Hg3MoN4 in Pmn21; GGA-PBEsol; elastic Debye temperature: 211.4 K; hole mass (harmonic mean over directions): 1.114 m_e
Ge5SnS5Te in P3m1, biaxially strained by -3.6% in the (0001) plane; HSE06; calculated band gap: 0.00 eV
AlYPAs in R3m; HSE06; volume: 26.8 Å³ per atom
VCsOCl4 in C2; mBEEF; calculated band gap: 1.58 eV
cubic antiperovskite Mg3NSb, under 15 GPa; GGA-PBEsol; calculated band gap: 0.85 eV; vs measured: Mg3NSb (Pm-3m): smallest direct gap 1.3 eV (film, 295 K, optical absorption onset)
Ba2ZrTaO6 in Fm-3m; rMS-RPBEl; formation energy: -2.94 eV per atom
Rh2MgBaN2 in P4/mmm, same cell size and shape as CaMgRh2N2; HSE06 (remark: without LO-TO splitting); highest zone-center phonon: 843 cm⁻¹
ZnCoZr in Cmcm; MACE-MPA-0 (machine-learned potential) (remark: without LO-TO splitting); highest zone-center phonon: 231 cm⁻¹
InAlLa2Ca4O2 in I4/mmm; GGA-PBEsol; transverse speed of sound in a polycrystal: 3.122 km/s; elastic Debye temperature: 360.4 K
Cu4Zr3Ge2 in P-62m; r²SCAN; calculated band gap: 0.00 eV
Ag2MnPbTe4 in I-42m; r²SCAN; volume: 33.7 Å³ per atom
In3Ti in I4/mmm; HSE12s; density of states within about 0.2 eV of the Fermi level: 0.377 states/eV per atom; mean Fermi velocity: 6.175 10⁵ m/s; shear modulus (Hill average): 44.99 GPa; Young's modulus (Hill average): 114.6 GPa; elastic constant C11: 138.0 GPa; elastic constant C12: 81.19 GPa
Zn7S4Te3 in R3m; GGA-PBEsol; elastic constant C33: 119.2 GPa; elastic constant C44: 23.97 GPa; Poisson's ratio (Hill average): 0.302; longitudinal speed of sound in a polycrystal: 4.456 km/s; transverse speed of sound in a polycrystal: 2.375 km/s; elastic Debye temperature: 278.6 K
TaWMoAs3 in R3; PBEsol+DMFT; largest lasting moment of a d shell in the paramagnet: 0.143 μB; largest instantaneous moment of a d shell: 1.764 μB; mass enhancement of the quasiparticles: 1.055
Mo3Ta4 in I4/mmm; r²SCAN; volume: 16.8 Å³ per atom
Al3P2As in I-4m2; PET-OMat-S (machine-learned potential); bulk modulus: 77 GPa
gamma-indium monoselenide in R3m, biaxially strained by -1% in the (0001) plane; LDA; calculated smallest direct gap: 0.360 eV; vs measured: unstrained InSe (rhombohedral, R3m): smallest direct gap 1.35 eV
HgNa2GeTeSSe2 in P1; PET-OMAD-S (machine-learned potential); shear modulus (Hill average): 9.53 GPa; Young's modulus (Hill average): 25.53 GPa; Poisson's ratio (Hill average): 0.339; longitudinal speed of sound in a polycrystal: 2.813 km/s; transverse speed of sound in a polycrystal: 1.387 km/s; elastic Debye temperature: 155.2 K
Sn2CdMgP4 in I-4; r²SCAN; elastic constant C13: 51.75 GPa; elastic constant C33: 88.33 GPa; elastic constant C44: 42.26 GPa; Poisson's ratio (Hill average): 0.294; longitudinal speed of sound in a polycrystal: 5.066 km/s; transverse speed of sound in a polycrystal: 2.736 km/s
BiFe2NaO6 in R3; HSE12s; magnetic moment: 0.80 μB per atom
AuRbSeS2 in C2/c; GGA-PBEsol; lowest optical phonon at the zone centre (negative if imaginary): 22.57 cm⁻¹; mean electronic relative permittivity: 6.706; long-wavelength refractive index (mean over directions): 2.590
SnV in P213; HSE06; calculated band gap: 0.00 eV
LuOH in R-3m; SevenNet-l3i5 (machine-learned potential); volume: 11.7 Å³ per atom
Al6WMoTi4 in C2/m, uniaxial strain ε = +0.8% along [010]; PET-OMat-S (machine-learned potential); lowest optical phonon at the zone centre (negative if imaginary): 112.3 cm⁻¹
CuAlSeS in Cc; HSE06; density: 4.136 g/cm³; mean distance to the nearest neighbour: 2.313 Å; lattice constant a: 7.760 Å; lattice constant b: 7.761 Å; lattice constant c: 6.597 Å; β of the conventional cell: 125.4 °
TaTiSb in I4/mmm, strained +5.4% in shear between [001] and [110]; GGA-PBEsol (remark: without LO-TO splitting); highest zone-center phonon: 248 cm⁻¹
beta-tungsten diphosphide, +2% (100) biaxial strain, out-of-plane dimension fixed; MS2; density of states within about 0.2 eV of the Fermi level: 0.175 states/eV per atom
CuAuV2 in P4mm; RPA@r2SCAN; formation energy: 0.00 eV per atom
K2Na2MgZn3P4 in Fmm2, +2% uniaxial strain along [100]; MACE-MPA-0 (machine-learned potential); volume: 22.2 Å³ per atom
ZnAg2Sc3 in P4/mmm; vdW-DF-cx (remark: doubtful: it includes the strain energy of another functional's geometry); formation energy: -0.34 eV per atom
Sn4SiGe3Se12 in P1; rVV10; hole mass (harmonic mean over directions): 0.946 m_e; shear modulus (Hill average): 14.07 GPa; Young's modulus (Hill average): 35.48 GPa; highest zone-centre vibration of the computed cell: 402.9 cm⁻¹; energy of mixing from SnGeSe3 and SnSiSe3 in the P21/c structure: 0.290 meV/atom; Poisson's ratio (Hill average): 0.261
InCuPdTi in F-43m; r2SCAN+D3(BJ)-ATM+SOC; formation energy: -0.41 eV per atom